Simulation summary

LDA predicts that orthorhombic palladium monosilicide has a volume of 14.2 Å3/atom. Measurements on PdSi (Pnma) find a volume of 14.65 Å³/atom (diffraction).
PET-OMat-S (machine-learned potential) gives Co2NiAl6 (space group P-3m1) a volume of 15.1 Å3/atom.
PBE gives rock-salt cesium chloride a volume of 44.3 Å3/atom. In experiments on it, the volume is 43.24 Å³/atom (diffraction).
LDA predicts that Mn2Fe4HgGe (space group R-3m) (remark: not the ground state; doubtful) has a volume of 11.5 Å3/atom.